Computed values

Q: What does rVV10 give for AgPd2Cr (space group P4/mmm)?
A: The magnetic moment per atom is 0.88 μB per atom.

Q: What does DFT-r2SCAN give for Tb2O2Te (space group I4/mmm)?
A: The magnetic moment per atom is 2.40 μB per atom.

Q: What does PBEsol+SOC give for Ni2VGe (space group I4/mmm)?
A: The magnetic moment per atom is 0.19 μB per atom.

Q: What does DFT-r2SCAN give for CuCo4Ti5 (space group P4/mmm)?
A: The magnetic moment per atom is 0.26 μB per atom.

Q: What does rev-vdW-DF2 give for CrSCl (space group Pmmn) (-1% biaxial strain parallel to (001))?
A: The magnetic moment per atom is 1.00 μB per atom.

Task: estimate the r2SCAN+rVV10 result for Nb2MnPd9 (space group P4/mmm).
Answer: magnetic moment per atom 0.43 μB per atom

Task: estimate the HISS result for MnPbBaO4 (space group I4mm).
Answer: magnetic moment per atom 0.00 μB per atom

Q: What does v2-sregTM give for AlCo7 (space group Fm-3m) (biaxially strained by +1.6% in the (001) plane, cell otherwise fixed)?
A: The magnetic moment per atom is 1.37 μB per atom.

Q: What does DFT-PBEsol give for In2AgAu2Co (space group R3m) (remark: doubtful: it relaxed to a cell whose proportions differ from the given one's by over 8%)?
A: The magnetic moment per atom is 0.27 μB per atom.

Q: What does v2-sregTM give for GaPt2Fe (space group I4/mmm)?
A: The magnetic moment per atom is 0.83 μB per atom.

Q: What does DFT-r2SCAN give for Rb2MnH4 (space group I4/mmm) (remark: not the ground state; doubtful: it relaxed to a cell whose proportions differ from the given one's by over 8%)?
A: The magnetic moment per atom is 0.71 μB per atom.

Task: estimate the HISS result for Ga4Zr4TiHf (space group P4/m).
Answer: magnetic moment per atom 0.44 μB per atom

Q: What does DFT-HSE06 give for CsCl-type AlFe (-0.8% biaxial strain parallel to (111)) (remark: doubtful: the run may have ended in a false, metastable or unconverged electronic or spin state)?
A: The magnetic moment per atom is 0.72 μB per atom.

Q: What does DFT-PBEsol give for stannite Cu2MnSnS4 (space group I-42m) (-0.5% uniaxial strain along [001])?
A: The magnetic moment per atom is 0.60 μB per atom.
In experiments on unstrained Cu2MnSnS4 (I-42m), the saturation moment per atom is 0.5875 μB (in a saturating field, 1.4 K, vibrating-sample magnetometry).

Q: What does HSEsol give for TiMo2S6 (space group P-31m) (at the lattice parameters of Hf2TiS6)?
A: The magnetic moment per atom is 0.10 μB per atom.

Task: estimate the PBEsol+SOC result for VMnAl2 (space group P4/mmm) (+3% biaxial strain in the (001) plane).
Answer: magnetic moment per atom 0.50 μB per atom

Task: estimate the DFT-HSE06 result for PtCo3Pd (space group Imm2).
Answer: magnetic moment per atom 1.39 μB per atom

Q: What does DFT-r2SCAN give for Rh4Co4W (space group Cm)?
A: The magnetic moment per atom is 0.99 μB per atom.

Task: estimate the LDA+SOC result for Al2NiMn (space group P4/mmm).
Answer: magnetic moment per atom 0.53 μB per atom
Experimentally, Ni0.5Mn0.5Al (alloy, Pm-3m) has a saturation moment per atom of 0.385 μB (4 K, vibrating sample magnetometry).

Q: What does DFT-r2SCAN give for CuMnYSb2 (space group I-4m2) (remark: not the ground state)?
A: The magnetic moment per atom is 0.83 μB per atom.

Task: estimate the SCAN result for MgLa2CoCu (space group P4/mmm) (on the lattice of MgLa2CoAg).
Answer: magnetic moment per atom 0.00 μB per atom

Task: estimate the DFT-r2SCAN result for NiRu2Ti (space group P4/mmm) (at the lattice parameters of WRu2Ni).
Answer: magnetic moment per atom 0.00 μB per atom

Q: What does mTASK give for RhLi2K2O4 (space group C2/m)?
A: The magnetic moment per atom is 0.11 μB per atom.

Q: What does DFT-r2SCAN give for ordered Hf0.5Ti0.5Br3 (space group Fm-3m) (remark: not the ground state)?
A: The magnetic moment per atom is 0.25 μB per atom.